Computed values

tetragonal F6GeLi2 (P4_2/mnm) was studied in r²SCAN+rVV10, where its volume equals 10 Å³ per atom. Measurements on F6GeLi2 (P321) find a volume of 10.48 Å³/atom (diffraction).